Calculated properties

PbF4 (R-3) by DFT-r2SCAN -> volume per atom 17 Å3/atom; vs measured: PbF4 (I4/mmm): volume = 14.48 Å³/atom (diffraction)
Cu₂ZnGeSe₄ (CZGSe) (I4̄, No. 82) by HSEsol -> volume per atom 21 Å3/atom; vs measured: Cu2ZnGeSe4 (I-42m): volume = 21.73 Å³/atom (diffraction)